GeC6F3 (P1), no spin by r²SCAN+rVV10 => mean atomic volume 13 Å³ per atom
NH$_3$S$_2$O$_6$ (P1, triclinic), no spin by r²SCAN+D4 => mean atomic volume 11 Å³ per atom
Li$_3$Nb$_4$S$_8$ (P$\bar{3}$m1, trigonal) by DFT (r2SCAN) => mean atomic volume 17 Å³ per atom
Cs$_2$TeO$_3$ (P321, trigonal) by r²SCAN+rVV10 => mean atomic volume 26 Å³ per atom
ZnCoMoCl7 (Cmc21) by DFT-PBE => mean atomic volume 28 Å³ per atom
Zr$_2$AsSe$_2$ (R$\bar{3}$m, rhombohedral) by r²SCAN+rVV10 => mean atomic volume 23 Å³ per atom
Ca6ScPt3 (P63mc) by DFT-PBE => mean atomic volume 28 Å³ per atom
MnVO$_3$ (Cmcm, orthorhombic) by r²SCAN+U => mean atomic volume 15 Å³ per atom
Rb$_5$Nb$_4$VO$_{15}$ (P1, triclinic) by DFT (r2SCAN) => mean atomic volume 16 Å³ per atom
Ca$_3$Ga$_4$Al$_5$ (P4/mmm, tetragonal) by DFT (r2SCAN) => mean atomic volume 20 Å³ per atom
Rb$_2$HgBeF$_6$ (Fm$\bar{3}$m, cubic) by DFT (r2SCAN) => mean atomic volume 14 Å³ per atom
LiMn$_2$CuAs$_2$ (P4/nmm, tetragonal) by DFT (r2SCAN) => mean atomic volume 17 Å³ per atom
Ti$_2$MnFe (Fm$\bar{3}$m, cubic) by DFT (r2SCAN) => mean atomic volume 14 Å³ per atom
Hf9Ni4Ge (P63/mmc) by DFT (r2SCAN) => mean atomic volume 18 Å³ per atom
Na2O (P-62m) by DFT (r2SCAN) => mean atomic volume 13 Å³ per atom; vs experiment: Na2O (Fm-3m): volume 14.25 Å³/atom (diffraction)
K$_4$ZrSe$_4$ (P$\bar{4}$2$_1$c, tetragonal), no spin by DFT-PBE => mean atomic volume 36 Å³ per atom
CaScGeH (P$\bar{6}$m2, hexagonal) by DFT-PBE => mean atomic volume 20 Å³ per atom
Rb$_4$Au$_2$Te (I4/mmm, tetragonal) by DFT (r2SCAN) => mean atomic volume 42 Å³ per atom
schreibersite (Fe$_3$P) by DFT (r2SCAN) => mean atomic volume 11 Å³ per atom
RbI$_3$ (Pnma, orthorhombic) by r²SCAN+rVV10 => mean atomic volume 43 Å³ per atom
KAgLu$_2$Se$_4$ (Imma, orthorhombic) by DFT (r2SCAN) => mean atomic volume 25 Å³ per atom
RbBaPaZrO6 (P4/nmm) by DFT (r2SCAN) => mean atomic volume 16 Å³ per atom
Fe2ScF9 (P-3m1) by r²SCAN+U => mean atomic volume 15 Å³ per atom
1:2 ordered perovskite Ba$_3$NiNb$_2$O$_9$ by r²SCAN+U => mean atomic volume 14 Å³ per atom
TiFeNiGa (F$\bar{4}$3m, cubic) by DFT (r2SCAN) => mean atomic volume 12 Å³ per atom
CuAu3 (Pm-3m) by DFT (r2SCAN) => mean atomic volume 16 Å³ per atom; vs experiment: volume 17.07 Å³/atom (diffraction)
Na$_2$CdSnS$_4$ (I$\bar{4}$, tetragonal) by DFT (r2SCAN) => mean atomic volume 27 Å³ per atom
LuPtAuIn (F$\bar{4}$3m, cubic) by DFT-PBE => mean atomic volume 20 Å³ per atom
LiFeO$_2$ (P4$_1$2$_1$2, tetragonal) by DFT (r2SCAN) => mean atomic volume 11 Å³ per atom
SrNiTeO$_6$ (P6$_3$, hexagonal) by r²SCAN+U => mean atomic volume 14 Å³ per atom
K$_2$Mn$_3$V$_2$O$_9$ (P$\bar{3}$m1, trigonal) by r²SCAN+U => mean atomic volume 15 Å³ per atom
BiAlTeO6 (P312) by DFT (r2SCAN) => mean atomic volume 12 Å³ per atom